Simulation summary

According to HSE06, the copper chromium sulfide Cu₂CrS₄ [P-42m] (biaxially strained by -1% in the (001) plane) has a computed lowest direct bandgap of 1.232 eV.

According to HSE06, FePt₂Cd intermetallic [P4/mmm] has a computed band gap Eg of 0.00 eV.

At the r2SCAN level, the indium gallium aluminum oxide In₂GaAlO₆ [P-6m2] (biaxially strained by +2.4% in the (0001) plane) shows a wavenumber of the lowest-lying optical phonon at the Brillouin zone centre (negative if imaginary) of 92.75 cm⁻¹, an average lattice thermal conductivity at 300 K of 15.08 W/m·K, a phonon thermal conductivity perpendicular to the c-axis at 300 K of 15.12 W/m·K, a lattice thermal conductivity in the c direction at 300 K of 14.99 W/m·K and a direction-averaged lattice contribution to the thermal conductivity at 300 K with every element isotopically pure of 15.12 W/m·K.

At the HSE06 level, the scandium indium aluminum nitride ScIn₂AlN₄ [I-4] shows a computed lowest direct bandgap of 3.073 eV.

At the r2SCAN level, Hf₂InC MAX phase (pressurized to 4 GPa) shows a unit-cell edge length a of 3.285 angstrom, a c-axis lattice parameter of 14.65 angstrom, a volumetric mass density of 11.73 g cm⁻³, a mean nearest-neighbor separation of 2.464 angstrom, a shortest Hf–neighbor distance in the first coordination shell of 2.253 angstrom and a longest Hf bond length in the first coordination shell of 2.253 angstrom. As measured, Hf2InC (P63/mmc) at ambient pressure has a = 3.31 Å (powder, X-ray diffraction) and a density of 11.57 g/cm³ (theoretical density from lattice parameters).

According to MACE-MPA-0 (machine-learned potential), YLuPdZnO₆ [R3] has a Hill-averaged shear modulus GH of 43.93 GPa, an isotropic Young's modulus in the Voigt–Reuss–Hill (VRH) scheme of 116.9 GPa, a highest zone-center phonon frequency of the computed cell of 560.4 cm⁻¹, a ΔH_mix relative to Y₂PdZnO₆ (R-3) and Lu₂PdZnO₆ (R-3) of 4.238 meV atom⁻¹, a Poisson's ratio (Hill) of 0.331 and an isotropic aggregate VP of 4.925 km/s.

According to r2SCAN, chalcopyrite CuInS2 [I-42d] (at 4.5 GPa) has a mean atomic volume of 20.1 Å³ per atom. As measured, CuInS2 (I-42d) at ambient pressure has a volume of 21.04 Å³/atom (diffraction).

According to PET-OMAD-S (machine-learned potential), ZrGeC₂ [P3m1] has a C44 of 28.68 GPa, a Poisson's ratio (Hill) of 0.352, an isotropic aggregate VP of 6.209 km/s, a transverse elastic wave velocity in the polycrystal of 2.970 km/s and an elastic Debye temperature θD of 411.2 K.

At the PET-OMat-S+D3(BJ) (machine-learned potential) level, InAl6Sb7 [R3m] (remark: without LO-TO splitting) shows a highest optical phonon frequency at Γ of 329 cm⁻¹.

According to HSE06, the ruthenium zinc germanide RuZn₂Ge [P6₃/mmc] has a computed band gap Eg of 0.00 eV.

According to r2SCAN, Cs₃RbC₄N₄ [Fmm2] has an electron band mass of 1.15 m₀.

At the PBEsol level, rock salt PbSe [Fm-3m] ([001], [110] shear strain component = +3.6%) shows a computed band gap Eg of 0.00 eV. In the lab, unstrained PbSe (NaCl type, Fm-3m) shows a band gap of 0.26 eV (at L).

At the HSE06 level, CaCd₄Zn₂ intermetallic [I4/mmm] (remark: without LO-TO splitting) shows a highest optical phonon frequency at Γ of 168 cm⁻¹.

At the HISS+SOC level, the thallium thorium tin sulfide Tl₂ThSnS₄ [P2/m] shows a mean atomic volume of 27.9 Å³ per atom.

According to PBEsol, the magnesium ruthenium gallium germanide Mg₃RuGa₃Ge₂ [P-62m] has a C33 of 107.2 GPa, a C44 of 44.76 GPa, a Poisson's ratio (Hill) of 0.292, an isotropic aggregate VP of 4.663 km/s, a transverse elastic wave velocity in the polycrystal of 2.526 km/s and an elastic Debye temperature θD of 325.9 K.

According to PET-OMat-S (machine-learned potential), zinc blende ZnTe (uniaxial [111] strain of +1.5%, laterally clamped) has a strain-induced change in total energy of 1.564 meV atom⁻¹ and a uniaxial stress (tension positive) of 1.100 GPa.

According to WC, LiCa₂NS [P4/mmm] (remark: doubtful) has a hole effective mass (harmonic mean over directions) of 0.438 m₀.

At the r2SCAN level, the chromium selenide CrSe₂ [Pa-3] shows a N(E) within ~0.4 eV of EF of 0.368 states/eV per atom, a spin polarization near the Fermi level of 34.08 % and a largest on-site spin moment of 2.846 Bohr magnetons.

According to HSE06, BSi₂P [I-42d] has an E_f of -0.20 eV/atom.

At the HSE06 level, SnTiGe₂Te₂ [P4mm] (uniaxial [001] strain of +2.4%, laterally clamped) shows a computed band gap Eg of 0.00 eV.

According to PET-OMat-S (machine-learned potential), TaNbV₄ intermetallic [F-43m] has a mean atomic volume of 15.2 Å³ per atom.

At the HSE06 level, the indium cadmium bismuth bromide InCdBiBr₆ [P312] shows a computed band gap Eg of 3.34 eV.

According to r2SCAN+D3(BJ), Bi₃SbSe₃Te₃ [R3m] has a hole effective mass (harmonic mean over directions) of 0.336 m₀.

At the PBE0 level, the cesium beryllium arsenide CsBe₄As₃ [P4/mmm] shows a computed band gap Eg of 1.83 eV.